Simulation summary

According to MACE-MPA-0 (machine-learned potential), a neutral missing Ti atom (v_Ti) (site 1 of 3) in trigonal TiWCN (P3) (36-atom simulation cell, with respect to the elemental phases) has a formation energy of 4.21 eV. According to r2SCAN+D3(BJ), a Ga-on-In substitution (Ga_In) (site 1 of 6) in rhombohedral In6AlP6As (R3m) (1 of 18 replaced) has a substitutional energy of -0.20 eV. At the TM level, a Cd-on-Mn substitution (Cd_Mn) in tetragonal CsMnF4 (P4/n) (1 of 4 replaced) (remark: doubtful: it includes the strain energy of another functional's geometry) shows a substitutional energy of 1.86 eV. At the HSE06 level, a Zn-on-Sn substitution (Zn_Sn) in pyrite-type tin(IV) oxide (Pa-3) (1 of 16 replaced) (remark: doubtful: it includes the strain energy of another functional's geometry) shows a substitutional energy of 5.95 eV. According to PBEsol, neutral antisite In on the Ga sublattice (In_Ga) (site 2 of 2) in rhombohedral In3Ga2Al2P7 (R3m) (42-atom simulation cell, with respect to the elemental phases) has a formation energy of 0.30 eV. According to PBEsol, a Ce-on-Nd substitution (Ce_Nd) in tetragonal NdBi2O4I (P4/mmm) (1 of 4 replaced) has a DOS near EF (about ±0.4 eV) of 0.771 states/eV per atom, a spin polarization around the Fermi energy of 78.41 %, a net spin magnetisation per cell of 9.584 Bohr magnetons and a largest local spin magnetic moment μ_spin of 2.936 Bohr magnetons. At the LDA level, hexagonal Zr6CoIn2 (P-62m) shows a DOS near EF (about ±0.4 eV) of 1.166 states/eV per atom. At the PBEsol level, a neutral missing S atom (v_S) in tetragonal Li2Cu2TiS4 (I-42m) (36-atom simulation cell, with respect to the elemental phases) shows a formation energy of 3.91 eV. At the PBEsol level, tetragonal IrIn2O6 (P42/mnm) (remark: doubtful) shows a C44 of 66.22 GPa and a polycrystalline Poisson's ratio ν (Hill average) of 0.375. According to HSE06, Ba5SrSO5 (Cm) has a cell volume per atom of 22.5 Å³/atom. According to r2SCAN, a B-on-S substitution (B_S) (site 3 of 3) in monoclinic Sc6GeS5 (C2/m) (1 of 20 replaced) (remark: doubtful) has a substitutional energy of 2.61 eV. At the PBEsol level, neutral antisite Li on the Ca sublattice (Li_Ca) (8-fold site) in monoclinic Li4Ca3Si2N6 (C2/m) (30-atom simulation cell, with respect to the elemental phases) shows a formation energy of 2.37 eV. At the PBEsol level, monoclinic Pd5AuAl6 (P2/m) (remark: without LO-TO splitting) shows a highest phonon wavenumber at q = 0 (without LO–TO splitting) of 331 cm⁻¹. At the HISS level, a two-dimensional (2D) nanosheet of orthorhombic Sn2ZnO3 (Pmmn) (1L) shows a computed minimum direct band gap of 3.977 eV. According to PBEsol, the (100) surface of tetragonal Mg5Sc3 (I4/mmm) (film 7.5 angstroms in thickness) has a γ_surf of 1.08 J/m2. At the optB86b-vdW level, a neutral missing O atom (v_O) in tetragonal Sr2OPo (P4/nmm) (supercell size: 32 atoms) (remark: doubtful) shows a net spin magnetisation per cell of 0.237 Bohr magnetons and a largest local spin magnetic moment μ_spin of 0.011 Bohr magnetons. At the HSE06 level, the (010) surface of rhombohedral Cd4HgSe2Te3 (R3m) (film 6.7 angstroms in thickness) shows an ionization potential of 5.78 eV. At the revTPSS level, the (010) surface of orthorhombic Bi3InTe6 (Cmc21) (film 7.6 angstroms in thickness) shows an ionization potential of 5.14 eV. At the OFR2 level, rhombohedral CaHf4S8 (R-3m) shows a DOS near EF (about ±0.4 eV) of 0.328 states/eV per atom. At the HSE06 level, an As-on-Bi substitution (As_Bi) in cubic MgCu4Bi (F-43m) (1 of 4 replaced) shows a DOS near EF (about ±0.4 eV) of 0.290 states/eV per atom. According to r2SCAN, tetragonal LaYNb2O8 (I-4) (remark: doubtful: the cell and its end members may not have kept one structure) has an excess enthalpy over a mechanical mixture of I41/a LaNbO4 and I41/a YNbO4 of 13.64 meV atom⁻¹. At the r2SCAN level, Y2IrNi (P21/m) shows a shortest nearest-neighbor distance of 2.538 angstrom. At the SevenNet-0 (machine-learned potential) level, orthorhombic MgZnPb6S6Se2 (Imm2) shows a Γ-point frequency of the computational cell's topmost phonon branch of 249.9 cm⁻¹. At the PET-OMat-S+D3(BJ) (machine-learned potential) level, monoclinic Ba2Sr2ZnHgBi4 (Cm) shows a cell volume per atom of 35.3 Å³/atom. In the lab, AgAlTe2 (I-42d) shows a band gap of 2.35 eV. According to BEEF-vdW, chalcopyrite silver aluminum ditelluride has a computed band gap Eg of 1.11 eV. At the HSE06 level, a Ge-on-O substitution (Ge_O) (2-fold site) in palmierite-type Ba3Nb2O8 (1 of 32 replaced) shows a substitutional energy of 7.57 eV. According to HSE06, a Nb-on-Sc substitution (Nb_Sc) in orthorhombic Sc2Zn3In3 (Pmmm) (12.5% Nb substitution) has a DOS near EF (about ±0.4 eV) of 0.337 states/eV per atom. At the r2SCAN level, monoclinic Mg4Ti2SiGeN8 (Pm) shows a ΔEf of -1.27 eV per atom. At the PBEsol level, a thin (110)-oriented layer of ordered Mg0.5Zn0.5Te (thickness ~11 Å, S replacing the outermost Te atoms) shows an E_vac − E_CBM of 3.95 eV. At the r2SCAN+D3(BJ) level, a Ga-on-Zn substitution (Ga_Zn) in a sheet of ZnIn2Se4 (zinc indium selenide) (1 of 4 replaced) (remark: doubtful: it includes the strain energy of another functional's geometry) shows a substitutional energy of -0.35 eV. According to optB88-vdW, a Ge-on-Bi substitution (Ge_Bi) (11-fold site) in a sheet of CuBi (1 of 16 replaced) (remark: doubtful) has a work function Φ of 3.94 eV. According to PBEsol, the (10-10) surface of rhombohedral MoPd3 (R-3m) (film 7.9 angstroms in thickness) has a γ_surf of 2.23 J/m2.